Computed values

| Crystal | Space group | Case | Method | Calculated E_gap [eV] | experiment |
|---|---|---|---|---|---|
| Ta2O5 | Cmmm | - | GLLB-SC | 4.46 | Ta2O5 (phase not stated): band gap 3.85 eV (crystalline) |
| (010) Ga3As2Sb surface | Cc | d_slab = 7.1 Å | PBEsol | 0.85 | - |
| Ca2As | I4/mmm | (100) surface, 4.6 Å film | PBE | 0.19 | - |
| GeSi3O8 | Immm | - | PBE0@PBE | 6.27 | - |
| MgO | Fm-3m | (001) surface, 8.4 Å film | PBE0@PBE | 5.86 | bulk MgO (magnesia, Fm-3m): band gap 7.8 eV |
| GeBiSbTe4 | R3m | sheet, 1 layer | LDA | 0.19 | bulk GeBiSbTe4 (trigonal, R-3m): band gap 0.2 eV |
| bcc Fe | Im-3m | (111) surface, 8.1 Å film | PBE | 0.00 | bulk Fe (Im-3m): band gap 0 eV (a metal, no gap) |
| PdZn | - | (101) film, about 9 Å thick | RPBE | 0.00 | - |